Simulation summary

Q: What does r2SCAN+U+rVV10 give for Ni2CuNaF7 (No. 15)?
A: The formation energy per atom is -2.28 eV per atom.

Q: What does r2SCAN+rVV10 give for HgZn2Te2Se (Cmc21)?
A: The formation energy per atom is -0.46 eV per atom.

When CuCrO2 (delafossite 3R, R-3m) is measured, the formation enthalpy is -670.8 kJ/mol (powder, 298 K, third-law analysis of literature emf data with measured heat capacity).
Q: What does r2SCAN+U give for 2H delafossite copper(I) chromite?
A: The formation energy per atom is -1.76 eV per atom.

Task: estimate the r2SCAN result for CuCoMnGe2 (No. 156).
Answer: formation energy per atom -0.08 eV per atom

Task: estimate the r2SCAN+rVV10 result for GaCu2BS4 (No. 121).
Answer: formation energy per atom -0.55 eV per atom

Q: What does r2SCAN give for NiMg3La (No. 11)?
A: The formation energy per atom is -0.14 eV per atom.

Task: estimate the HSE06 result for strontium copper tellurate (No. 139).
Answer: formation energy per atom -1.85 eV per atom

Q: What does r2SCAN give for NiYH3 (No. 63)?
A: The formation energy per atom is -0.57 eV per atom.

Task: estimate the r2SCAN result for AgSn2Te3 (P-3m1).
Answer: formation energy per atom -0.21 eV per atom

When FeWO4 (monoclinic, P2/c) is measured, the formation enthalpy is -1188 kJ/mol.
Task: estimate the HSE06 result for ferrous tungstate (No. 2).
Answer: formation energy per atom -2.01 eV per atom

Task: estimate the r2SCAN result for Tc3Pt (P63/mmc).
Answer: formation energy per atom -0.31 eV per atom

Q: What does r2SCAN give for GaTcV (No. 107)?
A: The formation energy per atom is -0.40 eV per atom.

Experimentally, VC (Fm-3m) has a formation enthalpy of -100.9 kJ/mol (298 K).
Task: estimate the r2SCAN result for rock-salt VC (Fm-3m).
Answer: formation energy per atom -0.53 eV per atom

Q: What does r2SCAN give for IrY3Ge3 (No. 12)?
A: The formation energy per atom is -0.99 eV per atom.

Q: What does r2SCAN give for RuTiBiO6 (No. 149)?
A: The formation energy per atom is -1.92 eV per atom.

Task: estimate the r2SCAN+U+rVV10 result for Rb6Na2MnW6O24·12H2O (No. 166).
Answer: formation energy per atom -1.70 eV per atom

Task: estimate the r2SCAN result for MoTe2O7 (P21/c).
Answer: formation energy per atom -1.47 eV per atom

Task: estimate the r2SCAN result for TiBa2OF6 (No. 9).
Answer: formation energy per atom -3.94 eV per atom

Q: What does r2SCAN give for GaCu2S3 (No. 9)?
A: The formation energy per atom is -0.58 eV per atom.

Experiment gives IrY (Pm-3m) a formation enthalpy of -132 kJ/mol, or -0.683 eV/atom (powder, direct synthesis calorimetry at 1473 K).
Task: estimate the r2SCAN result for CsCl-type IrY.
Answer: formation energy per atom -0.86 eV per atom

Task: estimate the r2SCAN result for BaCu4O4 (P4/nbm).
Answer: formation energy per atom -1.11 eV per atom

Task: estimate the r2SCAN result for Cr22MoC6 (No. 225).
Answer: formation energy per atom 0.12 eV per atom

Task: estimate the r2SCAN+U result for CuLa3O6 (No. 10).
Answer: formation energy per atom -3.03 eV per atom

Task: estimate the r2SCAN result for vanadium digermanide (No. 180).
Answer: formation energy per atom -0.13 eV per atom